First-principles data

Ag3AsS4 (Pmn21), +4.5% shear strain between [100] and [010] by r2SCAN50 → calculated direct band gap 4.357 eV
ZrHf2SeS5 (Cm) by DFT-r2SCAN → calculated direct band gap 1.783 eV
RbCoO2 (P63/mmc) by DSH → calculated direct band gap 5.491 eV
sodium vanadium telluride (Na3VTe4) (R3m) by BEEF-vdW → calculated direct band gap 0.151 eV
Mg5S2SeTe2 (Cm) by DFT-PBEsol → calculated direct band gap 1.930 eV
K4Au2PBi (Amm2), +2% axial strain along [100] at fixed cross-section by DFT-HSE06 → calculated direct band gap 1.557 eV, E_strain 1.201 meV atom⁻¹, axial stress under uniaxial loading (tensile positive) 0.452 GPa
ZnCd2Se2Te (I-4m2) by evGW0@r2SCAN → calculated direct band gap 1.765 eV
tin chloride (SnCl2) (Pnma), using the SnBr2 cell parameters by evGW@r2SCAN → calculated direct band gap 4.928 eV; vs lab value: unstrained SnCl2 (Pnma): band gap = 3.9 eV (300 K, diffuse reflectance)
rubidium silver fluoride (RbAgF6) (R-3) by evGW0@r2SCAN → calculated direct band gap 6.231 eV
gallium sulfide (GaS) (R-3m), (10-10) in-plane biaxial strain of +2% by TASK → calculated direct band gap 2.997 eV; vs lab value: GaS (3-layer polytype, R-3m): band gap = 2.55 eV (film, room-temperature photoluminescence)
Y2C3N6 (R-3c), +3.6% biaxial strain parallel to (0001), zero out-of-plane strain by DFT-r2SCAN → calculated direct band gap 4.371 eV
magnesium cadmium tin oxide (Mg2CdSnO4) (Imm2) by GW (G0W0@r2SCAN) → calculated direct band gap 2.888 eV
magnesium telluride (MgTe) (F-43m), at a pressure of 1.5 GPa by DFT-HSE06 → calculated direct band gap 3.437 eV, mh* (harmonic average over directions) 0.425 m0; vs lab value: MgTe (F-43m) at ambient pressure: band gap = 3.5 eV (quoted in the Experimental column of Table 1)
tetragonal InTlTe2 (I4/mcm), (100) in-plane biaxial strain of -3% by GW (G0W0@PBE) → calculated direct band gap 1.153 eV
CB4Cl6O (R3m) by DFT-HSE06 → calculated direct band gap 5.378 eV
C13H16Ru (P-1), at a pressure of 6 GPa by rVV10 → calculated direct band gap 3.007 eV
Mn2SnSe4 (I-42m) by DD-r2SCANH → calculated direct band gap 1.779 eV, largest local spin magnetic moment μ_spin 4.296 μ_B
Pb4CdS4Se (R3m) by WC → calculated direct band gap 0.511 eV
C8H32N4O16P4 (I-4), at a pressure of 4 GPa by DD-r2SCANH → calculated direct band gap 10.25 eV
TlNaBr2Cl2 (Cm) by B1WC → calculated direct band gap 2.859 eV
Ge2SnSiO8 (Pmmm), +2% axial strain along [001] at fixed cross-section by optB86b-vdW → calculated direct band gap 1.511 eV
AgSc5SeS7 (R3m) by DFT-r2SCAN → calculated direct band gap 1.738 eV
K2CdSi (Cmcm) by DFT-PBEsol (remark: doubtful: the gap is so narrow that the bands may be crossed or inverted) → calculated direct band gap 0.356 eV
COS (R3m), at a pressure of 0.5 GPa by QSGW → calculated direct band gap 9.509 eV